DFT results

| compound | space group | case | method | remark | result | measured |
|---|---|---|---|---|---|---|
| Cs2F6MnPb | R-3m | - | r2SCAN+U | - | formation energy from the elements -2.87 eV per atom | - |
| Cr2H13Li5 | C2/m | - | DFT (r2SCAN) | - | density 1.60 g cm⁻³; formation energy with respect to competing phases 39 meV atom⁻¹; cohesive energy per atom 2.50 eV per atom | - |
| Li2CuInAs2 | I-42d | - | hybrid DFT (HSE06) | - | calculated minimum vertical gap between the valence and conduction bands 0.68 eV | - |
| SrAl2TeSe3 | C2 | - | HSEsol | - | calculated minimum vertical gap between the valence and conduction bands 3.54 eV; calculated Eg^SOC 3.30 eV; density 4.35 g cm⁻³; formation energy with respect to competing phases 33 meV atom⁻¹ | - |
| AlF4Tl | P4/mmm | - | r2SCAN+rVV10 | - | B0 74 GPa | - |
| ordered Cs1.25Rb0.75EuCl4 | Pmc2_1 | - | r2SCAN+rVV10 | the magnetic order is undecided | highest magnetic moment on any atom 6.84 μB; μ_0M_s 0.32 T | - |
| LiRh2GaP | I4mm | - | the learned potential PET-MAD, at its own relaxed structure and not DFT's | - | volume V from ML-potential-only geometry optimization 15.72 Å³/atom; formation energy after relaxation with a machine-learned potential only -0.726 eV per atom; MLIP hull distance at the MLIP-optimized geometry 75 meV atom⁻¹ | - |
| B2NbNi | Pnma | spin-paired calculation | DFT (r2SCAN) | - | formation energy from the elements -0.67 eV per atom | - |
| CeCs2I6K | I4/m | - | r2SCAN+U | - | cell volume per atom 52.0 Å³/atom | - |
| As3KZn4 | R3m | - | r2SCAN+rVV10 | - | calculated minimum vertical gap between the valence and conduction bands 0.23 eV | - |
| LiLaSiO4 | Pna21 | - | DFT (r2SCAN) | - | formation energy from the elements -3.23 eV per atom | - |
| Cl4O3S2 | P3m1 | - | r2SCAN+D4 | - | magnetization M 0.00 μ_B/atom | - |
| Ni4O8Sr | R-3m | - | r2SCAN+U | - | density 4.50 g cm⁻³; formation energy with respect to competing phases 30 meV atom⁻¹ | - |
| KBe2(BO3)F2 | R32 | wavelength: 1064 | crystal optics for second-harmonic generation (r2SCAN's bands, shifted to HSE06's gap) | - | double refraction for 1064 nm light 0.073; short-wavelength phase-matching limit of the SHG output 161 nm | size of the birefringence 0.088 (at 400 nm, optically negative) |
| Co4GaMn2Sb | P4/mmm | - | DFT (r2SCAN) | - | density 9.05 g cm⁻³; formation energy with respect to competing phases -11 meV atom⁻¹; cohesive energy per atom 4.05 eV per atom; D(EF) 0.34 per eV per atom | - |
| Mn3Os | Cmcm | - | DFT (r2SCAN) | - | formation energy from the elements -0.07 eV per atom | - |